First-principles data

1. Hf2Mn6B (Fm-3m): r²SCAN mass per unit volume 9.328 g/cm³, mean distance to the closest neighbouring atom 2.236 Å, unit-cell edge length a 7.919 Å, average Mn-site bond length (first coordination sphere) 2.075 Å
2. CS2 (P42/mnm), at 1 GPa: rVV10 (remark: doubtful) hole conductivity effective mass (directional harmonic mean) 0.827 m0
3. In4Ga2P5As (P3m1), +4.5% uniaxial strain along [1-100], other dimensions held: evGW0@r2SCAN computed lowest direct bandgap 0.643 eV
4. orthorhombic NiGe (Pnma), +2.4% shear strain between [100] and [001]: PBEsol density of states N(E) averaged over approximately E_F ± 0.2 eV 0.301 states/eV per atom, energy difference ΔE with respect to the unstrained lattice 2.727 meV atom⁻¹, τ 2.761 GPa
5. Fe2Ni9As (P4/mmm), at 7.5 GPa: PBEsol+DMFT computed energy gap 0.00 eV
6. Li7TaO6 (R3), -0.5% biaxial strain in the (10-10) plane: LDA (remark: doubtful: the differences between the cells may be largely numerical noise or rounding) conduction-band effective mass 2.27 m0
7. YGa (Cmcm): PBEsol ΔH_f -0.70 eV/atom; vs expt.: formation enthalpy = -140 kJ/mol (powder, high-temperature direct synthesis calorimetry)
8. MnTe (P4/nmm), on the lattice of CoTe: rVV10 magnetization M 0.77 μ_B/atom